Computed values

Calculations on O6SeTl6 (R-3, no. 148) with GGA-PBE yield a calculated direct band gap of 1.582 eV.

With PET-OMat-S (machine-learned potential), we obtain for purple plague (AuAl2) (Fm-3m) a volume of 18.4 Å^3/atom. Experimentally, AuAl2 (Fm-3m) has a volume of 18.00 Å³/atom (diffraction).

Calculations on AsBrNaY (P4/mmm, no. 123) (-1% equibiaxial strain in (001)) with GGA-PBEsol yield a volume of 24.0 Å^3/atom.

With PBE+U, we obtain for F5KMnPd (Imma, no. 74) a net magnetization of 0.00 μB per atom.

With GGA-PBE, we obtain for L12 Fe3Pt (+1% equibiaxial strain in (001)) a net magnetization of 2.10 μB per atom. Experiment gives unstrained Fe0.75Pt0.25 (Pm-3m) a saturation moment per atom of 2.15 μB.

With MACE-MPA-0 (machine-learned potential), we obtain for KLuO6Ti2 (Amm2, no. 38) a volume of 12.1 Å^3/atom.

With MACE-MPA-0 (machine-learned potential), we obtain for HfO6TiZr (P3m1, no. 156) a volume of 10.6 Å^3/atom.

With GGA-PBEsol, we obtain for TiSO5 (Pnma) (-2% uniaxial strain along [010]) an E(ε) − E(0) of 2.512 meV per atom and a uniaxial stress (+ tensile, − compressive) of -2.689 GPa.

Calculations on rock-salt vanadium monohydride (Fm-3m, no. 225) with r²SCAN (remark: without LO-TO splitting) yield a highest-frequency Γ mode without LO–TO splitting of 1059 1/cm.

With GGA-PBEsol, we obtain for Fe4Ni3 (Immm) (-1.2% biaxial strain in the (001) plane) an electronic density of states near the Fermi level (within about 0.2 eV) of 0.743 states/eV per atom, a spin polarization P close to the Fermi level of -33.71 %, a maximum spin magnetic moment on a single atom of 2.514 Bohr magnetons, an E(ε) − E(0) of 4.523 meV per atom and a mean in-plane stress σ_∥ (positive = tensile) of -5.340 GPa.

Calculations on WS2 (P63/mmc) (+0.8% biaxial strain in the (0001) plane) with GGA-PBE yield a calculated direct band gap of 1.744 eV. In the lab, unstrained WS2 (P63/mmc) shows a smallest direct gap of 1.97 eV (spectroscopic ellipsometry).

With GGA-PBE, we obtain for Ag3Fe3Se4 (Cm, no. 8) an electronic density of states near the Fermi level (within about 0.2 eV) of 0.946 states/eV per atom, a spin polarization P close to the Fermi level of -45.11 % and a maximum spin magnetic moment on a single atom of 2.929 Bohr magnetons.

With GGA-PBEsol, we obtain for Pd3Ag3Sn2 (Pmm2) an electronic density of states near the Fermi level (within about 0.2 eV) of 0.418 states/eV per atom.

With GGA-PBEsol, we obtain for Mo2P5Re2Ta (Amm2, no. 38) (P = 2.5 GPa) a calculated energy gap of 0.00 eV.

Calculations on CrN3NbTi (P-3m1, no. 164) (+3.6% strain along the [0001] axis, no transverse cell relaxation) with RPBE yield a net magnetization of 0.39 μB per atom.

With GGA-PBE, we obtain for Pb3S2Se (P-3m1) an arithmetic mean of the Voigt and Reuss shear moduli of 29.64 GPa, a Young's modulus (Voigt–Reuss–Hill average) of 74.68 GPa, a c11 of 88.64 GPa, a c12 of 27.06 GPa and a c13 of 39.32 GPa.

With RPBE, we obtain for BaO6Pb2Sr (P4/mmm, no. 123) (remark: doubtful) an electronic density of states near the Fermi level (within about 0.2 eV) of 0.100 states/eV per atom.

With GGA-PBEsol, we obtain for CdHgBe2S4 (P3m1) (+1.5% uniaxial strain along [0001]) (remark: doubtful) a static dielectric constant κ of 12.1.

Calculations on a freestanding sheet of ClGePSn with GGA-PBEsol yield an electron affinity (EA) of 4.42 eV.

With GGA-PBEsol, we obtain for Ge2Sb2Se5 (Cm, no. 8) a volume of 25.0 Å^3/atom.

With MACE-MPA-0 (machine-learned potential), we obtain for HfO6Sr2Ti (Amm2, no. 38) (-2.4% axial strain in the [100] direction) a volume of 13.3 Å^3/atom.

With HSE06@PBE, we obtain for α-aluminum oxide (P = 10 GPa) a calculated direct band gap of 8.474 eV. As measured, Al2O3 (α, R-3c) at ambient pressure has a band gap of 8.8 eV (direct).

With PBEsol0, we obtain for zinc-blende indium(III) arsenide (F-43m, no. 216) (P = 4 GPa) a calculated direct band gap of 0.916 eV. In the lab, InAs (F-43m) at ambient pressure shows a band gap of 0.36 eV.

Calculations on AuNa2P (Cmcm, no. 63) (+0.5% axial strain in the [001] direction) with PET-MAD-S 1.6 (machine-learned potential) yield a volume of 21.6 Å^3/atom.